tetragonal Pb₃Sn₂S₃Se₂ (I4mm) by DFT (r2SCAN) → E_form -0.57 eV per atom
AgHg2GaSe2S2 (Fmm2) by DFT (r2SCAN) → E_form -0.40 eV per atom
RbSc5Te8 (C2/m) by DFT-PBEsol → E_form -1.25 eV per atom
monoclinic Ga₄AlN₃P₂ (C2) by DFT (r2SCAN) (remark: doubtful: it includes the strain energy of another functional's geometry) → E_form -0.56 eV per atom
orthorhombic TiCo (Pnma) by MACE-MPA-0 (machine-learned potential) → E_form -0.35 eV per atom [measured: TiCo (Pm-3m): formation enthalpy -82.6 kJ/mol (298 K, direct synthesis calorimetry)]
orthorhombic V₃WIr₄ (Imm2) by BEEF-vdW → E_form -0.42 eV per atom
tetragonal Co₄Pt₃ (I4/mmm) by PET-OMat-S (machine-learned potential) → E_form -0.06 eV per atom
tetragonal AgHg₂AlSe₄ (I-42m) by DFT (r2SCAN) → E_form -0.49 eV per atom
hexagonal InVSe₂ (P-6m2) by DFT (r2SCAN) → E_form -0.67 eV per atom
orthorhombic Pb₅SSe₂Te₂ (Imm2) by DFT (r2SCAN) → E_form -0.58 eV per atom
monoclinic Sc₅Sb₃PSe (Cm) by DFT (r2SCAN) → E_form -1.36 eV per atom
Y6ScInN8 (P2/m) by DFT-PBEsol → E_form -1.64 eV per atom